Computed values

Formula, Symmetry, System, experiment, Functional, Remark, Result
barium phosphide (Ba3P4), "Fdd2, orthorhombic", "(010) facet, 13.8 Å thick layer", -, r2SCAN, -, calculated minimum direct energy gap 0.673 eV
yttrium aluminum nitride (YAl5N6), "P2/m, monoclinic", -, -, mBJ, -, electron band mass 0.53 m_e
copper chromium sulfide (CuCrS2), "R3m, rhombohedral", "(11-20) facet, 5.2 Å thick layer", -, MACE-MPA-0 (machine-learned potential), -, E_surf 0.53 J/m²
C15 YIr2, Fd-3m, "Hf substituting for Y, 1 in 8", -, vdW-DF, doubtful: it includes the strain energy of another functional's geometry, substitution energy E_sub 0.80 eV
Nb-Ni compound Nb3Ni8, "C2/m, monoclinic", -, -, PBE, -, ΔE_f -0.29 eV atom⁻¹
lautite (CuAsS), -, -, "a = 11.347, b = 3.753, c = 5.453 Å (298 K, diffraction, on the paper's own axes); CuAsS (lautite, Pna21): density = 4.9 g/cm³", PBEsol, -, lattice constant a 11.26 Å; b 3.758 Å; unit-cell edge length c 5.367 Å; crystallographic density D_x 4.986 g/cm3; average nearest-neighbor distance ⟨d_NN⟩ 2.264 Å; min. internuclear distance 2.255 Å
manganese nickel chloride (MnNiCl4), -, freestanding sheet, -, HSE06, -, electron affinity 3.99 eV
GeBiSbTe4, -, "Si substituting for Sb in a sheet, 1 in 4", -, PBE, doubtful: it includes the strain energy of another functional's geometry, substitution energy E_sub 0.81 eV
MnFeNi4Pt2, P-4m2, -, -, PET-OMat-S (machine-learned potential), -, mixing energy relative to MnFeNi6 and MnFePt6 in the P4/mmm structure -42.16 meV/atom
Co-Cu compound Co2Cu3, "Immm, orthorhombic", "(001) facet, 18.9 Å thick layer", -, PBEsol, -, average nearest-neighbor distance ⟨d_NN⟩ 2.433 Å; slab thickness d between the centres of the outermost atoms 17.51 Å; min. internuclear distance 2.410 Å
niobium manganese cobalt antimonide (Nb2MnCoSb2), "R3m, rhombohedral", "point defect Ni_Co, 1/4 substitution", -, PBE, -, substitution energy E_sub 0.79 eV
ordered AlP0.75As0.25, "Pm, monoclinic", "point defect S_P (site 1 of 3), 1/12 substitution", -, r2SCAN, -, "lattice constant a 6.390 Å; b 3.896 Å; unit-cell edge length c 6.759 Å; ⟨d_NN⟩ (dopant site, 4-fold coordination) 2.450 Å; relative change in volume per atom -0.087 %"